crystal, space group, experimental value, method, V/N [Å³/atom]
3R-WS2, R3m, volume 17.74 Å³/atom (diffraction), PET-OMat-S+D3(BJ) (machine-learned potential), 17.6